Simulation summary

At the r2SCAN meta-GGA level, hexagonal Y3GeN2 (P63/mmc, hexagonal) shows an average volume per atom of 18 Å3/atom. At the r2SCAN meta-GGA level, monoclinic Y2Ta4Zn3N3 (C2/c, monoclinic) shows an average volume per atom of 15 Å3/atom. At the r²SCAN+rVV10 level, triclinic C17H14S (P-1, triclinic) shows an average volume per atom of 9 Å3/atom. According to r2SCAN meta-GGA, monoclinic Ba2YGaO5 (P21/c, monoclinic) has an average volume per atom of 17 Å3/atom. According to r2SCAN meta-GGA, TmNi10Si2 (P4/nmm) has an average volume per atom of 12 Å3/atom. Measurements on TmNi10Si2 (P4/nmm) find a volume of 11.94 Å³/atom (diffraction). According to r²SCAN+rVV10, trigonal NaBiMgCl6 (P-31c, trigonal) has an average volume per atom of 26 Å3/atom. According to r2SCAN meta-GGA, cubic CaPt4In (F-43m, cubic) has an average volume per atom of 18 Å3/atom. At the r²SCAN+U level, trigonal TlNpSnBr6 (P-31c, trigonal) shows an average volume per atom of 39 Å3/atom. At the r2SCAN meta-GGA level, trigonal PtAu2Sn6 (P-31m, trigonal) shows an average volume per atom of 25 Å3/atom. According to r2SCAN meta-GGA, monoclinic K3Ac2CdO6 (C2/m, monoclinic) has an average volume per atom of 18 Å3/atom. At the r2SCAN meta-GGA level, Zr2IrGe2 (P4/mbm) shows an average volume per atom of 18 Å3/atom. According to r2SCAN meta-GGA, Na3Np3GeS8 (R-3m) has an average volume per atom of 24 Å3/atom. According to r2SCAN meta-GGA, Li2PaTaO6 (P21/c) has an average volume per atom of 12 Å3/atom. According to r2SCAN meta-GGA, Ca2Rh4InGa3 (P-4m2) has an average volume per atom of 19 Å3/atom. At the r2SCAN meta-GGA level, Cu5AlP (P4/mmm) shows an average volume per atom of 13 Å3/atom. At the r2SCAN meta-GGA level, trigonal EuHf2N3 (P-3m1, trigonal) shows an average volume per atom of 13 Å3/atom. According to r²SCAN+rVV10, monoclinic K3Ce2ScS6 (C2/m, monoclinic) has an average volume per atom of 26 Å3/atom. At the r2SCAN meta-GGA level, tetragonal Cu2AuAlSe4 (I-42m, tetragonal) shows an average volume per atom of 22 Å3/atom. At the r2SCAN meta-GGA level, LaAg2Zn (Cmcm) shows an average volume per atom of 22 Å3/atom. According to r²SCAN+rVV10, trigonal KYGeCl6 (P-31c, trigonal) has an average volume per atom of 30 Å3/atom. According to r2SCAN meta-GGA, rhombohedral Ag6HgF8 (R-3, rhombohedral) has an average volume per atom of 15 Å3/atom. According to r²SCAN+U+rVV10, monoclinic FeUBr6 (C2/m, monoclinic) has an average volume per atom of 31 Å3/atom. At the r2SCAN meta-GGA level, trigonal SrIrV2O8 (P-3m1, trigonal) shows an average volume per atom of 15 Å3/atom. According to r²SCAN+rVV10, H2SO4 (P21/c) has an average volume per atom of 10 Å3/atom. When H2SO4 (C2/c) is measured, the volume is 11.15 Å³/atom (diffraction).